cubic Na$_2$O (space group Fm$\bar{3}$m, no. 225) by GGA-PBEsol -> length of lattice vector a 5.522 Å [experiment: a = 5.55 Å (295 K)]
nine-layer rhombohedral RuBaO$_3$ by rev-vdW-DF2 -> local spin moment on Ru 0.27 Bohr magnetons
CaTa2O6 (space group Pnma) by HSE06+D3 (remark: of the electrons alone, at long wavelengths) -> index of refraction 2.07, refractive index anisotropy (Δn) 0.151
orthorhombic Mg$_2$GeSe$_4$ (space group Pnma, no. 62) by r²SCAN -> formation energy per atom -0.99 eV/atom